Calculated properties

Crystal, Space group, System, Functional, Remark, Volume per atom [A^3/atom], observed
L12 FePd3, Pm-3m, -, GGA-PBEsol, -, 14, -
Cu3Au-type TiIr₃, -, under 8 GPa, TPSS, -, 14, TiIr3 (Pm-3m) at ambient pressure: volume = 14.21 Å³/atom (diffraction)
Lu₂Mn₂O₃Se₂, "I4/mmm, tetragonal", -, PET-OMat-S (machine-learned potential), not the ground state, 17, -
Ta₂TiGe₃C₆, "P3m1, trigonal", -, r2SCAN meta-GGA, -, 13, -
NiZr₄N₅, "I4/m, tetragonal", -, r2SCAN meta-GGA, -, 12, -
Ge₅S₇, "C2/m, monoclinic", -, GGA-PBEsol, -, 19, -
YAl2, Fd-3m, -, HSE06 hybrid DFT, -, 20, -
Nb₂MnCu₉, "P4/mmm, tetragonal", -, GGA-PBEsol, not the ground state, 13, -